formula & space group & case & functional & remark & result & lab value \\
\hline
hexagonal V$_{3}$Fe$_{3}$Sn$_{2}$ & P-6m2, hexagonal & +1.5% uniaxial deformation along [0001] & PBE & - & density of states N(E) averaged over approximately E$_{F}$ ± 0.2 eV 0.838 states/eV per atom; spin polarisation of the electronic states near the Fermi level 8.75 %; max. atomic spin moment m$_{s}$ 2.084 μ_B; E$_{strained}$ − E$_{unstrained}$ 1.561 meV per atom; uniaxial normal stress (compression negative) 2.493 GPa & - \\
monoclinic InGa$_{2}$AlSb$_{4}$ & Pm, monoclinic & - & LDA & - & V/N 29 Å^3/atom & - \\
monoclinic Pb$_{6}$S$_{5}$Se & C2/m, monoclinic & ε$_{biax}$ = -1.5% in the (100) plane & PBEsol & - & theoretical energy band gap 0.0 eV & - \\
tetragonal LiLaMo$_{2}$O$_{8}$ & I-4, tetragonal & - & PBEsol & doubtful & hole effective mass m$_{h}$* harmonically averaged over directions 2.140 mₑ & - \\
Hf₂SrBaO₆ & P4/mmm & ε_[001] = -0.5%, uniaxial & SCAN & - & CBM effective mass 0.48 mₑ & - \\
ZrTiSeS3O2 & - & sheet, +1% biaxial strain in its plane & LDA & doubtful & electron affinity (EA) 4.8 eV & - \\
hexagonal MoSn$_{2}$ & P6$_{2}$22, hexagonal & - & PBE & - & V/N 20 Å^3/atom & - \\
tetragonal FePt$_{3}$ & P4/mmm, tetragonal & ε$_{biax}$ = +1.5% in the (001) plane & PBEsol & - & density of states N(E) averaged over approximately E$_{F}$ ± 0.4 eV 0.947 states/eV per atom; max. atomic spin moment m$_{s}$ 3.245 μ_B; E$_{strained}$ − E$_{unstrained}$ 5.703 meV per atom; average of the two in-plane principal stresses (tension taken as positive) 4.095 GPa & unstrained FePt3 (phase not stated): ordered moment 3.3 μB (for Fe) \\
rhombohedral B$_{5}$P$_{3}$As$_{2}$ & R3m, rhombohedral & ε$_{biax}$ = +2% in the (0001) plane & SCAN & - & V/N 13 Å^3/atom & - \\
cubic GaSe & F-43m, cubic & - & PBE+D3(BJ) & - & V/N 28 Å^3/atom & GaSe (P63/mmc): volume 24.24 Å³/atom (diffraction) \\
FePtNi6 & Fm-3m & - & WC & doubtful: it includes the strain energy of another functional's geometry & formation energy from the elements -0.1 eV atom⁻¹ & - \\
LiF2 & - & sheet, on the lattice of AgF2 & PBE & doubtful & average nearest-neighbor distance 1.813 angstrom; average distance from the Li site to its 4 nearest neighbors 1.813 angstrom & - \\